DFT results

[DFT (PBEsol)] ordered ZnS₀.₅Se₀.₅ (P3m1, no. 156), ε_biax = +1.6% in the (0001) plane, all other strains zero: total energy per atom referenced to zero strain = 4.165 meV/atom, direction-averaged in-plane stress σ_ip (positive for tension) = 2.502 GPa
[DFT (PBEsol)] Ta₂Mo₃ (R-3m, no. 166) (remark: without LO-TO splitting): highest phonon wavenumber at q = 0 (without LO–TO splitting) = 242 cm-1
[DFT-LDA] InGaAl2N4 (I-4) (remark: doubtful): orientationally averaged effective hole mass (harmonic average) = 0.515 m_0
[DFT (r2SCAN)] B2 MgLa (remark: without LO-TO splitting): highest phonon wavenumber at q = 0 (without LO–TO splitting) = 201 cm-1
[DFT (PBEsol)] Al2AsSb (P-4m2), -1.2% uniaxial strain along [001]: wavenumber of the lowest-lying optical phonon at the Brillouin zone centre (negative if imaginary) = 72.43 cm-1, directionally averaged lattice thermal conductivity κ_L at 300 K = 35.46 W/(m K), κ_L perpendicular to c at 300 K = 37.68 W/(m K), c-axis lattice thermal conductivity at 300 K = 31.03 W/(m K), isotopically pure lattice thermal conductivity κ_pure at 300 K, averaged over x, y and z = 36.04 W/(m K)
[DFT (PBE)] wurtzite beryllium sulfide (remark: without LO-TO splitting): highest phonon wavenumber at q = 0 (without LO–TO splitting) = 598 cm-1
[PET-OMat-S (machine-learned potential)] ordered CdS₀.₅Te₀.₅ (P-4m2, no. 115), biaxially strained by -0.75% in the (001) plane: V/N = 30.8 A^3/atom
[DFT (PBEsol)] CsCl-type RhGa: V/N = 13.4 A^3/atom; vs measured: volume = 13.55 Å³/atom (diffraction)
[DFT (r2SCAN)] B₂NAs (P-4m2, no. 115), biaxially strained by +1% in the (100) plane: V/N = 9.7 A^3/atom
[PET-MAD-S 1.6 (machine-learned potential)] Y₂ScInN₄ (R-3m, no. 166): elastic stiffness coefficient c44 = 89.31 GPa, ν_H = 0.241, longitudinal sound speed in the polycrystalline material = 7.058 km s⁻¹, speed of sound (shear waves, polycrystal) = 4.122 km s⁻¹, Debye temperature (elastic) = 574.9 K
[DFT (PBEsol)] Li2O (Fm-3m), at 9 GPa: lattice constant a = 4.451 Å, mass density = 2.251 g/cc, average nearest-neighbor distance ⟨d_NN⟩ = 1.927 Å, shortest Li–X distance (X in the first shell) = 1.927 Å, distance from lithium to the furthest atom in its first coordination sphere = 1.927 Å, relative volume change = -8.573 %; vs measured: Li2O (cF12, Fm-3m) at ambient pressure: a = 4.63 Å; Li2O (cubic, Fm-3m) at ambient pressure: density = 2.02 g/cm³ (298 K)
[DFT (r2SCAN)] KNa (Pm-3m): electronic DOS in a window of about ±0.4 eV centered on the Fermi energy = 0.559 states/eV per atom
[DFT (PBEsol)] HfMoCN (P3m1): lattice constant a = 2.970 Å, unit-cell parameter c = 5.734 Å, mass density = 11.39 g/cc, average nearest-neighbor distance ⟨d_NN⟩ = 2.199 Å
[optB86b-vdW] Si2GeSn (Fmm2) (remark: doubtful: it includes the strain energy of another functional's geometry): E_f = 0.20 eV atom⁻¹
[DFT (PBE)] platinum(II) sulfide (PtS) (P4₂/mmc, no. 131): calculated band gap = 0.36 eV; vs measured: optical gap = 0.8 eV (300 K, direct)
[DFT (PBEsol)] rock-salt calcium selenide (Fm-3m, no. 225), biaxially strained by +1% in the (001) plane: calculated band gap = 1.91 eV; vs measured: unstrained CaSe (Fm-3m): band gap = 3.85 eV
[WC] ordered ZnS₀.₅Te₀.₅ (P3m1, no. 156), at 2 gigapascals (remark: doubtful: the gap is so narrow that the bands may be inverted): orientationally averaged effective hole mass (harmonic average) = 0.228 m_0
[DFT-LDA] Mg₄Rh₃Au (Im-3m, no. 229): compression modulus = 132 GPa
[SevenNet-l3i5 (machine-learned potential)] ZrHfC (R3m, no. 160): E_f = -0.72 eV atom⁻¹
[r²SCAN+D3(BJ)] antifluorite sodium telluride, at 4 gigapascals: calculated band gap = 3.22 eV
[DFT (PBEsol)] ZnAl2S4 (Fd-3m): lattice constant a = 9.975 Å, mass density = 3.314 g/cc, average nearest-neighbor distance ⟨d_NN⟩ = 2.343 Å; vs measured: a = 10.001 Å (spinel), density = 3.3 g/cm³ (spinel, experimental density)
[DFT (PBEsol)] Pb4TeSe3 (Pm-3m): speed of sound (shear waves, polycrystal) = 1.845 km s⁻¹, Debye temperature (elastic) = 197.1 K
[GW (G0W0 from PBEsol)] wurtzite zinc sulfide, biaxially strained by +1.5% in the (0001) plane: calculated band gap = 3.35 eV; vs measured: unstrained ZnS (2H, P63mc): band gap = 3.91 eV (2 K, gap at Gamma)
[RPBE] Sn₂SiO₄ (Fd-3m, no. 227) (remark: doubtful): electronic DOS in a window of about ±0.4 eV centered on the Fermi energy = 0.173 states/eV per atom